barium iridium oxide (Ba2IrO4) [I4/mmm, no. 139], (110) biaxial strain, ε = +1%; PBEsol; mean atomic volume 15.1 Å³ per atom
NiAg2In intermetallic [I4/mmm, no. 139]; optB86b-vdW; mean atomic volume 16.4 Å³ per atom
wurtzite MgTe [P63mc], -0.75% biaxial strain in the (0001) plane; HSE06; mean atomic volume 33.4 Å³ per atom [observed: unstrained MgTe (P63mc): volume = 32.42 Å³/atom (diffraction)]
cesium sodium cadmium phosphide (Cs2Na2CdP2) [R-3m, no. 166]; PET-MAD-S 1.6 (machine-learned potential); mean atomic volume 36.2 Å³ per atom
ordered Mg0.75Zn0.25O [P-43m, no. 215], 4 GPa; rigid-ion Morse (force field); mean atomic volume 11.7 Å³ per atom
Co2TaAl3 [Cmmm]; PBEsol; mean atomic volume 13.3 Å³ per atom
scandium hafnium bismuth antimonide (Sc2Hf2BiSb) [I4mm, no. 107]; PET-OMat-S (machine-learned potential); mean atomic volume 23.5 Å³ per atom
VAg intermetallic [P4/nmm, no. 129], 16 GPa; HSE06; mean atomic volume 14.1 Å³ per atom
ZrVRu2 intermetallic [P4/mmm, no. 123]; HSE12s; mean atomic volume 15.6 Å³ per atom
Ag2In intermetallic [Cmcm, no. 63], (001) biaxial strain, ε = -0.75%; SevenNet-0 (machine-learned potential); mean atomic volume 19.5 Å³ per atom
RhAgTe4 [P2/m]; PBEsol; mean atomic volume 25.2 Å³ per atom
ScLa2 intermetallic [I4/mmm, no. 139]; vdW-DF3-opt2; mean atomic volume 31.6 Å³ per atom
NbCuAg intermetallic [P6_3/mmc, no. 194]; HSE06; mean atomic volume 15.4 Å³ per atom
Pt3Se4TeS [Cm]; r2SCAN+rVV10; mean atomic volume 21.3 Å³ per atom
Mg5ZnO6 [P-4m2], at 6 GPa; optPBE-vdW; mean atomic volume 14.1 Å³ per atom
NbPtAl2 intermetallic [P4/mmm, no. 123], +1.5% strain applied along the [001] axis; optB88-vdW; mean atomic volume 16.0 Å³ per atom
lead tin oxide (Pb3SnO6) [R-3, no. 148], -1% strain applied along the [11-20] axis; r2SCAN; mean atomic volume 14.4 Å³ per atom
MgZn5O6 [P-3m1]; AM05+U; mean atomic volume 9.2 Å³ per atom
Co4Ti3Ni intermetallic [Im-3m, no. 229]; r2SCAN; mean atomic volume 12.4 Å³ per atom
Cr3Si-type V3Ge; rVV10; mean atomic volume 13.7 Å³ per atom [observed: volume = 13.48 Å³/atom (diffraction)]
BaIn2 [Imma], -1.5% biaxial strain in the (001) plane; HSE06; mean atomic volume 32.0 Å³ per atom
ZnPb3S3Se [R3m, no. 160]; HISS (remark: doubtful: it relaxed to a cell whose proportions differ from the given one's by over 8%); mean atomic volume 25.7 Å³ per atom
TaNbRu4Pt2 intermetallic [I4/mmm, no. 139]; optB86b-vdW; mean atomic volume 14.8 Å³ per atom
KCdSbCl6 [P312, no. 149], (0001) biaxial strain, ε = -1%; r2SCAN; mean atomic volume 30.8 Å³ per atom
HfZrSn2O8 [C2]; SevenNet-l3i5 (machine-learned potential); mean atomic volume 11.8 Å³ per atom
AlNbO4 [Pnc2]; PET-OMAD-S (machine-learned potential); mean atomic volume 10.1 Å³ per atom
wurtzite magnesium selenide [P6_3mc, no. 186]; r2SCAN-L; mean atomic volume 25.9 Å³ per atom
SnPb2SiO8 [Cmmm]; PBEsol; mean atomic volume 11.9 Å³ per atom
YZrSn4 [F-43m]; HSE06; mean atomic volume 25.8 Å³ per atom
ordered Cs0.75Rb1.25Se [Pm, no. 6]; HSE06; mean atomic volume 42.4 Å³ per atom
magnesium cadmium zinc oxide (MgCdZn2O4) [I-4m2, no. 119], (001) biaxial strain, ε = +2%; LDA; mean atomic volume 10.4 Å³ per atom
cobalt zinc gallium germanide (Co6ZnGaGe4) [P6/mmm, no. 191]; HSE12s (remark: doubtful: the cell isn't fully relaxed); mean atomic volume 16.1 Å³ per atom